Computed values

krypton (Fm-3m) (under 1 GPa) was studied in LDA+SOC, where its electron band mass equals 0.43 m_e. In experiments on Kr (solid, Fm-3m) at ambient pressure, the electron mass is 0.5 m_e (from Wannier series of methyl iodide impurity, impurity absorption spectra). Within DFT (PBEsol), LiBGeS4 (I-4) is found to have an incompressibility of 44 GPa. BaSnZr2O6 (Amm2) was studied in SCAN, where its electron band mass equals 0.72 m_e. Within r2SCAN meta-GGA, SrPdCoAl5 (Imm2) is found to have an electronic density of states near the Fermi level (within about 0.2 eV) of 0.453 states/eV per atom, an arithmetic mean of the Voigt and Reuss shear moduli of 46.29 GPa, an aggregate Young's modulus Y (VRH) of 115.8 GPa, a Poisson's ratio (Voigt–Reuss–Hill average) of 0.251, a vL (polycrystal) of 5.609 km/s and an aggregate shear-wave velocity VS of 3.234 km/s. Na2SrBe2F8 (R-3m) (shear strain of +3.6% between the [11-20] and [1-100] directions) was studied in DFT-LDA, where its calculated energy band gap equals 6.81 eV. Within PBEsol+SOC, HfZr2N (Cmmm) is found to have a calculated energy band gap of 0.00 eV. Cu6AlSn (P-6m2) was studied in DFT (PBEsol), where its ΔEf equals -0.08 eV/atom. Within r2SCAN meta-GGA, rock-salt thorium mononitride (Fm-3m) is found to have a volume of 17.3 A^3/atom. Experiment gives it a volume of 17.01 Å³/atom (diffraction).